DFT results

We ran AM05 on ReSTe (R3m) and found that its density of states at the Fermi level is 0.917 states/eV per atom and its mean Fermi velocity is 2.925 10⁵ m/s.
We ran rev-vdW-DF2 on ordered TlCl0.5I0.5 (Amm2) (-2.4% biaxial strain in the (001) plane, other dimensions held) and found that its energy relative to the unstrained cell is 6.212 meV/atom and its mean in-plane stress, positive in tension is -1.140 GPa.
When Mg4N4V (P-43m) (spins alternating (001) planes) is calculated with PBEsol, the net moment is 0.00 μB/atom.
We ran r2SCAN on FeGe2K2O6 (C2221) and found that its largest spin moment on one atom is 3.590 μB.
When a sheet of ordered GeS0.5Se0.25Te0.25 is calculated with PBEsol, the mean electron mass is 0.18 m_e.
We ran PBE+D3(BJ) on Se8Sn3Ti (P-3m1) (-1% uniaxial strain along [1-100]) and found that its lattice constant a is 3.740 Å, its lattice constant c is 23.96 Å, its density is 5.889 g/cm³, its mean distance to the nearest neighbour is 2.674 Å, its shortest distance from Ti to its first shell of neighbours is 2.594 Å and its longest distance from Ti to its first shell of neighbours is 2.606 Å.
When MoNbS4 (P-6m2) (at 0.5 GPa) is calculated with r2SCAN+D3(BJ)-ATM, the volume is 18.7 Å³/atom.
We ran PBE+D3(BJ) on ordered W0.5Mo0.5TaS4 (P3m1) (-0.5% biaxial strain in the (0001) plane) and found that its strain normal to the (0001) plane is 0.117 %.
When orthorhombic ZnGeN2 (Pna21) (+4.5% shear strain between [001] and [010]) is calculated with HSE06@PBE, the calculated band gap is 3.20 eV. As measured, unstrained ZnGeN2 (beta-NaFeO2-type orthorhombic, Pna21) has a band gap of 3.4 eV (powder, UV-vis diffuse reflectance).
We ran LDA on orthorhombic bismuth nickelate (Pnma) (+3% biaxial strain in the (001) plane) and found that its density of states within about 0.4 eV of the Fermi level is 0.492 states/eV per atom, its energy relative to the unstrained cell is 12.55 meV/atom and its mean in-plane stress, positive in tension is 6.387 GPa.
We ran PBEsol on B2FeIr2Mo (Pmn21) (+2% biaxial strain in the (010) plane, other dimensions held) and found that its net moment is 0.35 μB/atom.
When YFe4Sn4Ge2 (I-42m) is calculated with PBE, the largest spin moment on one atom is 0.750 μB.
We ran rSCAN on NiSi2Ta (Pmn21) (remark: doubtful: it includes the strain energy of another functional's geometry) and found that its energy of formation is -0.29 eV/atom.
We ran r2SCAN on fluorite zirconium dioxide (at 6 GPa) and found that its lowest optical phonon at the zone centre (negative if imaginary) is 267.8 cm⁻¹, its mean electronic relative permittivity is 5.300, its long-wavelength refractive index (mean over directions) is 2.302 and its birefringence (extraordinary less ordinary index) is 0.000. In the lab, ZrO2 (baddeleyite, P21/c) at ambient pressure shows a size of the birefringence of 0.07 (greatest minus least index). In the lab, ZrO2 (cubic, Fm-3m) at ambient pressure shows an electronic permittivity of 4.8 and a refractive index of 2.16 (single crystal, at 589 nm, synthetic cubic zirconia gem).
We ran LDA on ordered ZnTe0.5Se0.5 (P3m1) and found that its mean electron mass is 0.07 m_e.
We ran PBE+D3(BJ) on MoReS3Se (Pmm2) (+2.4% shear strain between [001] and [100]) and found that its density of states within about 0.4 eV of the Fermi level is 0.430 states/eV per atom, its energy relative to the unstrained cell is 2.475 meV/atom and its shear stress is 1.863 GPa.
We ran GW (G0W0 from PBEsol) on GaB2N3 (Imm2) (+1.6% biaxial strain in the (001) plane, other dimensions held) and found that its calculated band gap is 4.28 eV.
We ran EAM (force field) on Mo5W (P4/mmm) (-2.4% uniaxial strain along [001]) and found that its volume is 15.5 Å³/atom.
When CN2Nb2Ti (I4mm) (+0.8% uniaxial strain along [001]) is calculated with PBE, the lattice constant a is 3.107 Å, the lattice constant c is 13.27 Å, the density is 7.097 g/cm³, the mean distance to the nearest neighbour is 2.158 Å, the shortest distance from Nb to its first shell of neighbours is 2.188 Å and the longest distance from Nb to its first shell of neighbours is 2.286 Å.
When C3Ge3Si5Zr (P3m1) is calculated with PET-OMAD-S (machine-learned potential), the volume is 16.1 Å³/atom.
When Al3Ga2PAs4 (R3m) is calculated with PET-OMat-S (machine-learned potential), the energy of formation is -0.44 eV/atom.
We ran PBEsol on AgSn3Zr5 (P63/mcm) and found that its energy of formation is -0.58 eV/atom.
We ran PBE on FeGeNi2 (P4/mmm) (-1% biaxial strain in the (001) plane) (remark: not the ground state) and found that its volume is 11.6 Å³/atom.
When AgGe2Y2 (P4/mbm) is calculated with PBE, the volume is 21.9 Å³/atom.